Calculated properties

## TaW2 [Fmmm]
DFT (LDA) results
calculated band-gap energy: 0.0 eV

## orthorhombic zirconium orthogermanate (ZrGeO₄) [Cmmm], (010) surface plane, t_film = 10.0 Å
DFT-PBEsol results
calculated band-gap energy: 0.6 eV

## tetragonal hafnium(IV) silicate (HfSiO₄) [I4₁/amd], (110) surface plane, t_film = 9.3 Å
HSE06@PBE results
calculated band-gap energy: 6.3 eV
experimental value: bulk HfSiO4 (amorphous): band gap 6.0 eV

## hexagonal ordered Ge₁.₅Sn₁.₅N₄ [P6̄]
DFT-HSE06 results
calculated band-gap energy: 2.1 eV

## WMoSe4 [Pmmn], sheet, 3 layers
DFT-PBEsol results
calculated band-gap energy: 1.0 eV
experimental value: Mo0.5W0.5Se2 (monolayer, P63/mmc): optical gap 1.63 eV (monolayer, 12 K, photoluminescence)

## CuCl, (110) film, about 9 Å thick, with I for the outermost Cl
DFT-PBEsol results
calculated band-gap energy: 0.8 eV

## monoclinic ordered Sn₀.₅Ge₀.₅Te [Cm], (010) surface plane, t_film = 10.7 Å
HSE06@PBE results
calculated band-gap energy: 0.9 eV

## monoclinic CsGeBr₂Cl [Cm], (010) surface plane, t_film = 16.0 Å
PBE+D3(BJ) results
calculated band-gap energy: 1.9 eV

## WReS₄ (tungsten rhenium sulfide), free-standing 2D crystal
HSEsol results
calculated band-gap energy: 0.0 eV

## hcp elemental cadmium, (101̄0) surface plane, t_film = 12.7 Å
PBE+D3 results
calculated band-gap energy: 0.0 eV
experimental value: bulk Cd (P63/mmc): band gap 0 eV (a metal, no gap)

## Li2GaAlO4 [C2/m]
HSE06@PBE results
calculated band-gap energy: 6.2 eV

## monoclinic Nb₂W₂S₃Se₄Te [Cm]
DFT (LDA) results
calculated band-gap energy: 0.0 eV

## orthorhombic dicalcium stannide, (001) surface plane, t_film = 4.8 Å
PBE+D3(BJ) results
calculated band-gap energy: 0.0 eV
experimental value: bulk Ca2Sn (Pnma): band gap 0.9 eV (298 K, from conductivity slope or optical absorption edge, not stated which)

## monoclinic Sb₄SSeTe₄ [Cm], free-standing 2D crystal, 2 layers thick
GLLB-SC results
calculated band-gap energy: 0.7 eV

## hexagonal cadmium(II) telluride, (112̄0) surface plane, t_film = 13.8 Å
PBE+D3(BJ) results
calculated band-gap energy: 1.4 eV
experimental value: CdTe (P63mc): band gap 1.47 eV (film, UV-Vis absorption)

## orthorhombic ordered Hf₀.₂₅Ti₀.₇₅O₂ [C222]
DFT-HSE06 results
calculated band-gap energy: 3.8 eV